crystal	space group	system	functional	remark	result	expt.
bowieite (rhodium sesquisulfide)	-	with r2SCAN cell and atomic positions	RPA	-	E$_{f}$ -0.55 eV atom⁻¹	formation enthalpy -262.47 kJ/mol (298 K)
Cr$_{23}$C$_{6}$	Fm$\bar{3}$m, no. 225	-	DFT (PBEsol)	-	a-axis lattice constant 10.436 Å	a = 10.638 Å (cubic)
B2 NiAl	Pm-3m	-	BEEF-vdW	-	a-axis lattice constant 2.901 Å	a = 2.89 Å (β, CsCl type, 298 K)
tellurobismuthite (bismuth(III) telluride)	-	-	revPBE+D3	-	G$_{iso}$ 26.1 GPa; E$_{iso}$ 64.7 GPa; polycrystalline Poisson's ratio ν 0.240; second-order elastic constant C$_{11}$ 79.9 GPa; second-order elastic constant C$_{12}$ 17.9 GPa; second-order elastic constant C$_{13}$ 30.5 GPa	shear modulus 18 GPa (polycrystal, 300 K, resonant ultrasound), Young's modulus 47 GPa (polycrystal, 300 K, resonant ultrasound), C11 68.47 GPa (single crystal, 300 K), C12 21.8 GPa (280 K, ultrasound), C13 27.04 GPa (single crystal, 300 K)
thallium metal (Tl)	P6$_{3}$/mmc, no. 194	-	DFT-LDA	-	average volume per atom 27.2 A^3/atom	volume 28.57 Å³/atom (297 K, diffraction)
LBO (LiB3O5)	Pna21	-	vdW-DF3-opt2	-	E$_{f}$ -2.56 eV atom⁻¹	formation enthalpy -1113.7 kcal/mol for Li2B6O10 (polycrystal, 298 K, solution calorimetry)
2-MnP4	P-1	on the r2SCAN structure	r²SCAN0	-	calculated E$_{gap}$ 2.45 eV	MnP4 (monoclinic 8-layer (8L), C2/c): band gap 0.28 eV (single crystal, thermal gap, twice the resistivity activation energy, resistivity vs temperature)
Sm$_{2}$Mn$_{3}$Sb$_{4}$S$_{12}$	C2/m, no. 12	-	DFT (PBEsol)	-	E$_{f}$ -0.78 eV atom⁻¹	-
CaF2	Fm-3m	-	B3LYP	-	TO(Γ) frequency 242 cm^-1	zone-centre TO phonon 266 cm⁻¹ (fluorite, 298 K)
scheelite-type zirconium orthogermanate	-	-	r²SCAN+rVV10	-	incompressibility 234 GPa	bulk modulus 238 GPa
K2Ca(CO3)2	R-3m	-	vdW-DF3-opt2	-	E$_{f}$ -2.17 eV atom⁻¹	-
MnP-type nickel monosilicide	-	-	vdW-DF-cx	-	second-order elastic constant C$_{33}$ 243 GPa; second-order elastic constant C$_{44}$ 114 GPa; second-order elastic constant C$_{66}$ 136 GPa	-
B6O	R-3m	-	BLYP	-	second-order elastic constant C$_{33}$ 447 GPa; second-order elastic constant C$_{44}$ 181 GPa; second-order elastic constant C$_{66}$ 234 GPa	-
K3SmAs2S8	C2/c	-	RPBE	-	E$_{f}$ -0.89 eV atom⁻¹	-
Tl$_{4}$Nb$_{2}$S$_{11}$	P$\bar{1}$, no. 2	after r2SCAN+rVV10 structural relaxation	LC-ωPBE	-	calculated min. direct gap 6.46 eV	-
Ni2In-type MnPtGa	-	-	vdW-DF-cx	in its own antiferromagnetic order	magnetization M 0.00 μB/atom	net moment 1.1 μB/atom (saturated by a field of about 0.5 T along c, from 2 to 50 K, by magnetometry, on a single crystal)